First-principles data

MS1 gives potassium neodymium selenide (KNdSe2) [R-3m] (remark: not the ground state) a largest spin moment on one atom of 2.657 μB.
HSE06 predicts that europium hydride chloride (EuHCl) [P4/nmm] has a largest spin moment on one atom of 6.815 μB.
WC predicts that Mn2SeTe [P3m1] (on the lattice of Cd2SeTe) has a largest spin moment on one atom of 4.424 μB.
r²SCAN predicts that cubic double perovskite Sr2CrTaO6 (AFM, alternating (001) planes) has a largest spin moment on one atom of 2.745 μB and an energy relative to the ferromagnetic start of -29.29 meV per Cr atom.
rVV10 predicts that α-oxygen [C2/m] (P = 4.5 GPa) has a largest spin moment on one atom of 0.646 μB.
r²SCAN+SOC gives C8H32B6CrO2 [P2_1/c] (P = 6 GPa) (remark: not the ground state; doubtful: the run may have ended in a false, metastable or unconverged electronic or spin state) a largest spin moment on one atom of 1.971 μB and a largest orbital moment on one atom, in size of 0.009 μB.
PBEsol predicts that HgMn3Se3Te [P3m1] (spins ferromagnetic) has a largest spin moment on one atom of 4.404 μB.
HSE06 predicts that weberite-type Gd3NbO7 [C222_1] (+4.5% shear deformation between [010] and [100]) has a largest spin moment on one atom of 6.845 μB.
r²SCAN gives UIrGa5 [P4/mmm] a largest spin moment on one atom of 2.201 μB.
HSE06 predicts that CuCoP2O7 [C2] (P = 16 GPa) has a largest spin moment on one atom of 2.708 μB.
r²SCAN+rVV10 predicts that barium calcium manganese oxide (BaCaMnO4) [I4mm] (+1.5% strain along [001], no Poisson relaxation) has a largest spin moment on one atom of 2.551 μB.
r²SCAN gives La2NiO4 [I4/mmm] a largest spin moment on one atom of 1.533 μB. In experiments on La2NiO4 (P42/ncm), the ordered moment is 1.7 μB (for Ni, roughly).